Calculated properties

[HSE06] CaIrO3-type magnesium metagermanate, -2% equibiaxial strain in (100): theoretical minimum direct energy gap = 5.006 eV, median photon energy of the optical transitions = 13.35 eV [measured: unstrained MgGeO3 (Pbca): optical gap 5.68 eV (polycrystal, 295 K, diffuse reflectance)]
[HSE06] orthorhombic CoPt3Ni2Ti3 (space group Imm2): DOS within ~0.2 eV of E_F = 0.610 states/eV per atom